{"compound": "PbSi3C2Ge2", "space_group": "P3m1", "method": "DFT (PBEsol)", "V/N [Å³ per atom]": 16.2}
{"compound": "Tl2InI3", "space_group": "#65", "system": "under 1.5 GPa", "method": "DFT-LDA", "calculated E_gap [eV]": 0.28}
{"compound": "TaNbC2", "space_group": "P-6m2", "system": "-0.8% biaxial strain in the (0001) plane", "method": "DFT (PBE)", "remark": "without LO-TO splitting", "highest optical phonon frequency at Γ [cm⁻¹]": 665}
{"compound": "chalcopyrite CuAlSe2", "space_group": "#122", "method": "DFT (PBEsol)", "V/N [Å³ per atom]": 21.3, "lab value": "volume 21.54 Å³/atom (diffraction)"}
{"compound": "Ge2ZrTiO6", "space_group": "Pmm2", "method": "r2SCAN meta-GGA", "heat of formation [eV per atom]": -2.35}
{"compound": "hexagonal La2O3", "space_group": "P-3m1", "system": "-3% biaxial strain in the (0001) plane", "method": "PET-OMat-S+D3(BJ) (machine-learned potential)", "lowest zone-center optical phonon frequency (negative if imaginary) [cm⁻¹]": 99.88}
{"compound": "rutile-type SiO2", "method": "r2SCAN meta-GGA", "remark": "doubtful: it includes the strain energy of another functional's geometry", "energy relative to the Ima2 phase [meV/atom]": 122.5}
{"compound": "tetrataenite (NiFe)", "system": "ε_biax = +1.2% in the (001) plane", "method": "DFT-LDA", "DOS near EF (about ±0.2 eV) [states/eV per atom]": 0.736, "mean magnitude of the group velocity on the Fermi surface [10⁵ m/s]": 3.961, "spin polarization P close to the Fermi level [%]": -29.06, "maximum site-projected spin moment [μB]": 2.468, "lab value": "unstrained Fe0.5Ni0.5 (alloy, Fm-3m): ordered moment 2.6 μB (for Fe, neutron diffraction and magnetometry)"}